* Co4Ni [I4/m]: DFT-PBEsol unit-cell edge length a 5.460 Å, lattice parameter c 3.475 Å, theoretical density 9.438 g/cm³, mean nearest-neighbour distance 2.437 Å, shortest interatomic distance d_min 2.435 Å
* monoclinic ZnNaSO4F [C2/c]: DFT-HSE06 unit-cell edge length a 6.712 Å, b 8.636 Å, lattice parameter c 7.160 Å
* orthorhombic Al2Ti [Cmmm], manganese-for-titanium substitution, 1/12 substitution: DFT-r2SCAN unit-cell edge length a 3.916 Å, b 12.04 Å, lattice parameter c 3.978 Å, average of the 12 shortest interatomic distances from the doping site 2.795 Å, change in cell volume per atom -0.470 %
* tetragonal copper zinc tin sulphide (Cu2ZnSnS4) [I-4]: DFT-HSE06 unit-cell edge length a 5.454 Å, lattice parameter c 10.88 Å; vs lab value: a = 5.428 Å (kesterite)
* In2AlN3 [R3]: DFT-r2SCAN unit-cell edge length a 5.868 Å, lattice parameter c 16.54 Å
* hexagonal In3ZnAg3 [P6_3/mmc], gallium-for-zinc substitution, 1/4 substitution: DFT-r2SCAN unit-cell edge length a 8.721 Å, lattice parameter c 4.379 Å, average of the 9 shortest interatomic distances from the doping site 2.801 Å, change in cell volume per atom 1.131 %
* hexagonal Ga3PtSr3Ge2 [P-62m]: DFT-PBEsol unit-cell edge length a 7.171 Å, lattice parameter c 4.469 Å, theoretical density 6.777 g/cm³, mean nearest-neighbour distance 2.870 Å, shortest interatomic distance d_min 2.761 Å
* orthorhombic Zr4C3O [Cmmm], fluorine-for-oxygen substitution, 1/4 substitution: DFT-r2SCAN unit-cell edge length a 6.664 Å, b 9.373 Å, lattice parameter c 3.314 Å, average of the 6 shortest interatomic distances from the doping site 2.479 Å, change in cell volume per atom 0.813 %
* rhombohedral Al3GaIn2N6 [R3], carbon-for-nitrogen substitution (site 2 of 4), 1/24 substitution: DFT-r2SCAN unit-cell edge length a 5.646 Å, lattice parameter c 16.02 Å, average of the 4 shortest interatomic distances from the doping site 2.041 Å, change in cell volume per atom 0.500 %
* trigonal Cd2RaSb2 [P-3m1]: DFT-r2SCAN unit-cell edge length a 4.850 Å, lattice parameter c 8.360 Å
* orthorhombic Li2KAs [Pmmn]: DFT-PBEsol unit-cell edge length a 4.453 Å, b 6.572 Å, lattice parameter c 6.292 Å, theoretical density 2.307 g/cm³, mean nearest-neighbour distance 2.803 Å, mean As–neighbor distance (6 nearest neighbors) 2.615 Å; vs lab value: a = 4.458, b = 6.715, c = 6.27 Å (on the paper's own axes)
* monoclinic ordered Cd0.8Hg0.2O [C2/m], chlorine-for-oxygen substitution (next to 6 Cd), 1/15 substitution: DFT-r2SCAN unit-cell edge length a 11.26 Å, b 3.386 Å, lattice parameter c 8.330 Å, average of the 6 shortest interatomic distances from the doping site 2.631 Å, change in cell volume per atom 3.987 %
* SO3 [P21/c], Sb substituting for S, 12.5% Sb: r2SCAN+D3(BJ) unit-cell edge length a 5.972 Å, b 4.124 Å, lattice parameter c 9.061 Å, average of the 2 shortest interatomic distances from the doping site 1.848 Å, change in cell volume per atom 1.500 %
* rhombohedral Al2In4P3As3 [R3], tin-for-aluminum substitution (site 2 of 2), 1/4 substitution: DFT-r2SCAN unit-cell edge length a 7.232 Å, lattice parameter c 20.48 Å, average of the 4 shortest interatomic distances from the doping site 2.679 Å, change in cell volume per atom 2.715 %
* Sb2S2Se [R3m], O substituting for Se, 1 in 7: r2SCAN+D3(BJ) unit-cell edge length a 3.924 Å, lattice parameter c 28.48 Å, average of the 3 shortest interatomic distances from the doping site 2.173 Å, change in cell volume per atom 0.981 %
* monoclinic CdNa6Ge2 [C2/m], antimony-for-cadmium substitution, 1/4 substitution: DFT-r2SCAN unit-cell edge length a 10.04 Å, b 5.089 Å, lattice parameter c 9.560 Å, average of the 2 shortest interatomic distances from the doping site 2.805 Å, change in cell volume per atom 1.089 %
* trigonal GaLaGe [P3m1]: DFT-r2SCAN unit-cell edge length a 4.230 Å, lattice parameter c 4.594 Å
* Co2NiAl [P4/mmm], Sn substituting for Al, 1 in 8: DFT-PBEsol unit-cell edge length a 3.476 Å, lattice parameter c 3.696 Å, average of the 12 shortest interatomic distances from the doping site 2.572 Å, change in cell volume per atom 1.745 %
* tetragonal ZnRuSc4 [P4/mmm]: DFT-r2SCAN unit-cell edge length a 3.263 Å, lattice parameter c 11.45 Å
* CaAl2Si2-type BaMg2As2 [P-3m1]: DFT-HSE06 unit-cell edge length a 4.486 Å, lattice parameter c 7.739 Å, theoretical density 4.134 g/cm³, mean nearest-neighbour distance 2.833 Å, shortest interatomic distance d_min 2.706 Å
* HfTiO4 [P-421m], Cl substituting for O (next to 2 Hf and 1 Ti), 1 in 16: DFT-r2SCAN unit-cell edge length a 4.798 Å, lattice parameter c 6.261 Å, average of the 3 shortest interatomic distances from the doping site 2.456 Å, change in cell volume per atom 5.109 %
* cubic BiPtSe [P2_13], antimony-for-bismuth substitution, 1/8 substitution: DFT-r2SCAN unit-cell edge length a 6.492 Å, average of the 4 shortest interatomic distances from the doping site 2.667 Å, change in cell volume per atom -0.608 %
* monoclinic Sn2Ge4SeTe5 [Pm], bismuth-for-germanium substitution (next to 6 Te), 1/8 substitution: DFT-r2SCAN (remark: doubtful: the cells may differ in a second way, such as a distortion that only some of them made, so their differences needn't come from the stated change) unit-cell edge length a 4.532 Å, b 4.214 Å, lattice parameter c 18.92 Å, average of the 6 shortest interatomic distances from the doping site 3.237 Å, change in cell volume per atom 1.545 %
* monoclinic zinc diarsenide (ZnAs2) [P2_1/c]: DFT-r2SCAN unit-cell edge length a 9.275 Å, b 7.689 Å, lattice parameter c 8.014 Å; vs lab value: a = 9.287, b = 7.691, c = 8.01 Å (X-ray diffraction, on the paper's own axes)
* CrB-type scandium monosilicide [Cmcm]: DFT-r2SCAN unit-cell edge length a 3.998 Å, b 9.903 Å, lattice parameter c 3.664 Å; vs lab value: a = 3.988, b = 9.882, c = 3.659 Å (powder, experimental cell quoted from ICSD 42946, on the paper's own axes)
* Cu2O3 [Cmmm], Cd substituting for Cu (site 2 of 3), 1 in 12: DFT-r2SCAN unit-cell edge length a 7.711 Å, b 9.583 Å, lattice parameter c 2.817 Å, average of the 4 shortest interatomic distances from the doping site 2.060 Å, change in cell volume per atom 5.351 %
* MgCu2Se2 [R-3m]: DFT-HSE06 unit-cell edge length a 3.965 Å, lattice parameter c 20.11 Å, theoretical density 5.629 g/cm³, mean nearest-neighbour distance 2.503 Å, shortest interatomic distance d_min 2.456 Å
* tetragonal ordered In0.2Ga0.8P [I-4], mercury-for-gallium substitution, 1/12 substitution: DFT-r2SCAN unit-cell edge length a 8.812 Å, lattice parameter c 5.547 Å, average of the 4 shortest interatomic distances from the doping site 2.514 Å, change in cell volume per atom 1.348 %
* triclinic InSbSTe2 [P1]: r2SCAN+D3(BJ) unit-cell edge length a 4.128 Å, b 7.083 Å, lattice parameter c 10.20 Å
* cubic perovskite SrFeO3 [Pm-3m], Co substituting for Fe, 1 in 8: DFT-r2SCAN unit-cell edge length a 3.814 Å, change in cell volume per atom -1.022 %
* Al6AsSb5 [Cm]: DFT-r2SCAN unit-cell edge length a 18.75 Å, b 4.314 Å, lattice parameter c 8.623 Å
* altaite (lead monotelluride), sulfur-for-tellurium substitution, 1/16 substitution: DFT-r2SCAN unit-cell edge length a 6.525 Å, average of the 6 shortest interatomic distances from the doping site 3.162 Å, change in cell volume per atom -0.498 %